Computed values

Experiment gives LaRbS2 (R-3m) a band gap of 3.84 eV (doped, band edge in photoluminescence excitation). According to PBE0, LaRbS2 (No. 166) has a calculated largest energy gap near the Fermi level of 4.381 eV and a calculated E_LUMO − E_HOMO of 4.381 eV.